Computed values

According to LDA, Pd3Mn3AsP2 (space group P-6, no. 174) has a magnetic moment per atom of 1.01 μ_B/atom.
At the PBE+U level, MnNaK3Cl6 (space group R-3c, no. 167) (magnetic ordering: ferromagnetic) shows a magnetic moment per atom of 0.45 μ_B/atom.
At the PBE level, VGaCGe (space group P3m1, no. 156) shows a magnetic moment per atom of 0.19 μ_B/atom.
According to rSCAN, Al7Co (space group P-6m2, no. 187) has a magnetic moment per atom of 0.09 μ_B/atom.
At the LDA level, MnGeS2 (space group Pmmm, no. 47) shows a magnetic moment per atom of 0.00 μ_B/atom.
According to optB86b-vdW, V3O4 (space group Fd-3m) (on the lattice of Fe3O4) has a magnetic moment per atom of 0.27 μ_B/atom.
According to optB86b-vdW+U, Cr2NaKSe4 (space group C2/m, no. 12) (magnetic ordering: ferromagnetic) has a magnetic moment per atom of 0.75 μ_B/atom.
At the r²SCAN level, FeCoPtNi (space group Pmm2) (+1.6% uniaxial strain along [010]) shows a magnetic moment per atom of 1.50 μ_B/atom. When unstrained FeCoPtNi (alloy, Fm-3m) is measured, the saturation moment per atom is 1.452 μB (50 K, isothermal magnetization).
At the PBE+rVV10L level, Ni2PtPdCo2 (space group P3m1, no. 156) (+1.6% [0001] uniaxial strain) shows a magnetic moment per atom of 0.91 μ_B/atom.
According to WC, RuNi (space group P4/mmm, no. 123) (in the NiFe lattice) has a magnetic moment per atom of 0.00 μ_B/atom.
According to WC, FeNi (space group P4/nmm, no. 129) (+2% equibiaxial strain in (110)) has a magnetic moment per atom of 1.54 μ_B/atom. Measurements on unstrained Fe0.5Ni0.5 (alloy, Fm-3m) find a saturation moment per atom of 1.69 μB (experimental value quoted from Swartzendruber et al.).
At the PBE level, SmZnSi (space group P4/nmm) (-1.5% uniaxial strain along [100]) shows a magnetic moment per atom of 2.01 μ_B/atom.